GaAl2Sb3 (P31m) was studied in DD-r2SCANH, where its computed band gap equals 1.2 eV.

Within HSE06, HfAg2In (Fm-3m) is found to have a computed band gap of 0.0 eV.

stannite-type Cu2HgSnTe4 (+2.25% shear strain between [110] and [001]) was studied in HSEsol, where its computed band gap equals 0.3 eV.

MgScGaO4 (Imma) was studied in GW (G0W0@HSE06), where its computed band gap equals 5.9 eV.

Y3CdAl3Ge2 (P-62m) was studied in r2SCAN+SOC, where its computed band gap equals 0.0 eV.

Within HSE03, CoPt$_8$ (I4/mmm, no. 139) ((001)-plane biaxial strain: -0.75%) is found to have a computed band gap of 0.0 eV.

ordered Hg$_{0.5}$Zn$_{0.5}$Se (I$\bar{4}$2d, no. 122) (lattice fixed to that of CdZnSe$_2$) was studied in HSE06, where its computed band gap equals 1.0 eV.

RbNbS2 (P-6m2) was studied in GW (G0W0@HSE06), where its computed band gap equals 1.3 eV.

Within r2SCAN+SOC, TaV2SiC4 (P3m1) is found to have a computed band gap of 0.0 eV.

Ba$_3$As$_2$P (P$\bar{6}$2m, no. 189) was studied in B1WC, where its computed band gap equals 1.1 eV.

wurtzite GaN (P63mc) (+4.5% shear strain between [1-100] and [11-20]) was studied in HISS, where its computed band gap equals 4.1 eV. Experiment gives unstrained GaN (P63mc) a band gap of 3.4 eV (bulk).

Within HISS, Ga$_4$Al$_3$P$_7$ (R3m, no. 160) is found to have a computed band gap of 2.4 eV.

TaNbCuAl3 (R3m) (-2% uniaxial strain along [1-100]) was studied in WC, where its computed band gap equals 0.0 eV.

Within HSE06, Ca2AuIn (P4/mmm) (remark: doubtful: it relaxed to a cell whose proportions differ from the given one's by over 8%) is found to have a computed band gap of 0.0 eV.

Within HSE06, AuSnSb2 (Cmmm) (at 2 GPa) is found to have a computed band gap of 0.0 eV.

Nb$_2$V$_4$N$_3$ (C2, no. 5) was studied in N12, where its computed band gap equals 0.0 eV.

Within GW (G0W0@r2SCAN), Zn3SSe2 (Cc) is found to have a computed band gap of 2.9 eV.

Within r2SCAN+D3(BJ), 2H-tin disulfide (P$\bar{3}$m1, no. 164) is found to have a computed band gap of 1.8 eV. In the lab, it shows a band gap of 2.25 eV (2H polytype, hexagonal layered, single crystal, 300 K, FTIR optical absorption).

Within AK13, delafossite ScCuO$_2$ (R$\bar{3}$m, no. 166) (-3.6% strain applied along the [0001] axis) is found to have a computed band gap of 2.7 eV. As measured, unstrained ScCuO2 (3-layer polytype, R-3m) has an optical gap of 3.88 eV (powder, UV-vis absorption spectra).

BaTa$_2$P$_2$ (I4/mmm, no. 139) was studied in LDA, where its computed band gap equals 0.0 eV.

Sc$_4$GeO$_8$ (C2/m, no. 12) (lattice fixed to that of Ga$_4$GeO$_8$) was studied in HSE06, where its computed band gap equals 5.4 eV.

Au2CrO2 (P-3m1) (-1% biaxial strain in the (0001) plane) was studied in PBEsol+DMFT, where its computed band gap equals 0.0 eV.

LaCo$_4$Al (Cmmm, no. 65) was studied in PBEsol+DMFT, where its computed band gap equals 0.0 eV.

Within SCAN, KLiSe (P4/nmm) is found to have a computed band gap of 3.2 eV.